Co3In3P4 (space group P21) by r2SCAN+rVV10 → volume 16.2 Å3/atom
Mo2WN (space group C2221, #20) by r2SCAN → volume 13.2 Å3/atom
HfSn3 (space group Pmma) by r2SCAN → volume 25.8 Å3/atom
Li5N (space group Immm, #71) by r2SCAN → volume 14.2 Å3/atom
Sn6Rh2Ge (space group Pmmn, #59) by r2SCAN → volume 23.2 Å3/atom
In3WN5 (space group P21) by r2SCAN → volume 16.7 Å3/atom
VScYN3 (space group P3m1, #156) by r2SCAN → volume 11.5 Å3/atom
Nb2N3 (space group Pnma, #62) by r2SCAN → volume 10.0 Å3/atom
RuGa2O5 (space group P2/m, #10) by r2SCAN → volume 10.8 Å3/atom
MoNSeO7 (space group P-1, #2) by r2SCAN+rVV10 → volume 14.1 Å3/atom
LaAuS (space group P63/mmc) by r2SCAN+rVV10 → volume 22.7 Å3/atom
ZrSe4 (space group P21/m) by r2SCAN+rVV10 → volume 26.2 Å3/atom
Ni2MnF6 (space group P42/mnm) by r2SCAN+U → volume 11.8 Å3/atom
Mn2PrSrAs2N (space group I4mm, #107) by r2SCAN → volume 20.9 Å3/atom
Nb2Si (space group I4/mcm, #140) by r2SCAN → volume 16.3 Å3/atom
Al2Mn5K3Ge2O18 (space group P1, #1) by r2SCAN+rVV10 → volume 13.4 Å3/atom
Co4SbTe3 (space group P63/mmc, #194) by r2SCAN → volume 18.5 Å3/atom
Ba3BiP (space group Pnma) by r2SCAN+rVV10 → volume 43.2 Å3/atom
TaYF8 (space group C2/c, #15) by r2SCAN+rVV10 → volume 14.9 Å3/atom
MnCoNi3MgO7 (space group C2/m, #12) by HSE06 → volume 9.6 Å3/atom
LaGaO3 (space group R-3), no spin by r2SCAN → volume 13.2 Å3/atom [experiment: LaGaO3 (Pnma): volume = 11.78 Å³/atom (diffraction)]
Li3Mg(CO3)(PO4) (space group P-1) by HSE06 → volume 10.1 Å3/atom
MnZnO2 (space group R-3m, #166) by r2SCAN+U → volume 10.3 Å3/atom
ordered Ta0.5Nb0.5Os3 (space group P-6m2, #187) by r2SCAN → volume 14.9 Å3/atom
Cr2WV (space group Fm-3m, #225) by r2SCAN → volume 13.2 Å3/atom
NbCrYO6 (space group Pna21, #33) by r2SCAN+U → volume 11.5 Å3/atom
ZnSr4O5 (space group Pnma, #62) by r2SCAN → volume 16.3 Å3/atom
Mg3NiSb (space group R3m) by r2SCAN+rVV10 → volume 21.3 Å3/atom
Os2LaNa3Si2O12 (space group P21, #4) by HSE06 → volume 12.6 Å3/atom
Cu2(BO3)(NO3) (space group C2) by r2SCAN+U → volume 10.2 Å3/atom
Mn2Ti4O (space group Fd-3m, #227), no spin by r2SCAN → volume 12.7 Å3/atom
NbPdAgO4 (space group I4/mmm, #139) by r2SCAN → volume 14.1 Å3/atom